With DFT-r2SCAN, we obtain for SrPd₂Pt₃ (303̄1) (P6/mmm) a work function Φ of 4.2 eV.

With DFT-HSE06, we obtain for Zr3N4 (Pnma) a calculated band gap of 2.0 eV. Measurements on it find a band gap of 1.8 eV (optical absorption).

Calculations on Ti₂P (0001) (P6̄2m) with DFT-r2SCAN yield a surface energy σ of 2.2 J m-2.

With a calculation of effective masses (r²SCAN on HSE06's structure, without spin-orbit coupling), we obtain for Ho₃ScO₆ (R3̄) an average hole effective mass of 5.65 m_e, a smallest principal effective mass of holes of 4.50 m_e, a largest principal effective mass of holes of 11.6 m_e, a hole DOS mass of 11.22 m_e, a separation ΔE between the top valence band and the next lower band at the hole band edge of 0.00 eV and a smallest energy separation to the next band among states near the valence band maximum of 0.00 eV.

Calculations on TbAlSn2O7 (P21/c) with r²SCAN+rVV10 yield a bulk modulus B of 115 GPa.

With DFT-r2SCAN, we obtain for MnSn₂ (manganese distannide) (I4/mcm) a ΔHf of 0.0 eV atom⁻¹. When it is measured, the formation enthalpy is -27.4 kJ/mol (tetragonal, 298 K).

Calculations on HgSnAs₂ (I4̄2d) with r²SCAN+rVV10 yield an elongation of the Wulff shape of 1.03, a flatness of the Wulff polyhedron of 1, a percentage of total facet area from the dominant form in the equilibrium morphology of 42 %, a weighted surface energy γ̄ (Wulff shape) of 0.57 J m-2, an E_f of a 5 nm nanoparticle of 0.091 eV atom⁻¹ and a sphericity of the Wulff shape of 0.96.

With TASK, we obtain for Zn₄InGaO₇ (P6₃/mmc) a calculated smallest vertical gap minus fundamental gap at the TASK level of 0.00 eV.